| formula | space group | case | functional | result | measured |
|---|---|---|---|---|---|
| rhombohedral MgTiSe$_3$ | R$\bar{3}$ | - | GGA-PBEsol | Voigt–Reuss–Hill shear modulus 27.26 GPa; E$_{Hill}$ 71.67 GPa; stiffness matrix element C11 103.0 GPa; stiffness matrix element C12 44.22 GPa; stiffness matrix element C13 46.36 GPa | - |
| pyrite-type ruthenium ditelluride | - | - | GGA-PBEsol | Voigt–Reuss–Hill shear modulus 84.51 GPa; E$_{Hill}$ 208.7 GPa; stiffness matrix element C11 275.9 GPa; stiffness matrix element C12 58.54 GPa; stiffness matrix element C44 71.37 GPa; Poisson's ratio (Hill) 0.234 | - |
| rutile germanium dioxide | - | - | PET-OMAD-S (machine-learned potential) | Voigt–Reuss–Hill shear modulus 128.0 GPa; E$_{Hill}$ 323.4 GPa; stiffness matrix element C11 281.3 GPa; stiffness matrix element C12 181.2 GPa; stiffness matrix element C13 164.6 GPa; stiffness matrix element C33 528.9 GPa | shear modulus = 150 GPa (tetragonal), Young's modulus = 378 GPa (tetragonal, isotropic average), C11 = 337.2 GPa (rutile structure, 298 K), C12 = 188.2 GPa (single crystal, ultrasonics), C13 = 187.4 GPa (rutile structure, 298 K), C33 = 599.4 GPa (rutile structure, 298 K) |
| hexagonal Pd$_2$CuIn | P$\bar{6}$m2 | - | PET-OMAD-S (machine-learned potential) | Voigt–Reuss–Hill shear modulus 31.10 GPa; E$_{Hill}$ 86.44 GPa; stiffness matrix element C11 141.9 GPa; stiffness matrix element C12 107.0 GPa; stiffness matrix element C13 124.8 GPa; stiffness matrix element C33 239.6 GPa | - |
| hcp titanium | - | - | PET-OMAD-S (machine-learned potential) | Voigt–Reuss–Hill shear modulus 47.72 GPa; E$_{Hill}$ 124.9 GPa; stiffness matrix element C11 174.6 GPa; stiffness matrix element C12 79.08 GPa; stiffness matrix element C13 68.99 GPa; stiffness matrix element C33 195.7 GPa | shear modulus = 46 GPa (ultrasonic pulse-echo), Young's modulus = 110 GPa (approximate), C11 = 162.4 GPa (single crystal, 300 K), C12 = 92 GPa (hcp alpha, single crystal, ultrasonic), C13 = 69 GPa (hcp, single crystal, 298 K), C33 = 180.7 GPa (single crystal) |
| zinc-blende aluminum phosphide | - | biaxial ε$_∥$ = -3%, (001) plane | GGA-PBEsol | Voigt–Reuss–Hill shear modulus 44.75 GPa; E$_{Hill}$ 116.5 GPa; strain energy per atom 15.49 meV atom⁻¹; mean in-plane stress σ$_∥$ (positive = tensile) -4.172 GPa; Poisson's ratio (Hill) 0.302 | - |
| orthorhombic TiTaCu$_2$ | Pmmm | - | PET-OMat-S (machine-learned potential) | Voigt–Reuss–Hill shear modulus 39.60 GPa; E$_{Hill}$ 108.5 GPa; Poisson's ratio (Hill) 0.371; polycrystalline longitudinal elastic wave velocity v$_l$ 4.375 km s⁻¹; v$_t$ (polycrystal) 1.984 km s⁻¹; θ$_D$ from the mean sound velocity 271.9 K | - |
| GaAs (gallium arsenide) | - | -2.4% [110] uniaxial strain | GGA-PBEsol | Voigt–Reuss–Hill shear modulus 43.35 GPa; E$_{Hill}$ 108.8 GPa; strain energy per atom 5.028 meV atom⁻¹; σ$_{uniaxial}$ (tensile > 0) -2.905 GPa; Poisson's ratio (Hill) 0.255 | unstrained GaAs (F-43m): Young's modulus = 124 GPa, Poisson's ratio = 0.24; unstrained GaAs (zincblende, F-43m): shear modulus = 48.8 GPa (isotropic polycrystal average) |